Computed values

- GaAgSe2 (P-4m2), neutral Ar interstitial defect, cell size N_atoms = 32: LAK calculated maximum gap around the Fermi energy 0.745 eV, calculated energy of the lowest unoccupied state relative to the highest occupied state 0.745 eV; vs expt.: undoped GaAgSe2 (I-42d): band gap 1.79 eV (single crystal, 80 K, optical absorption edge)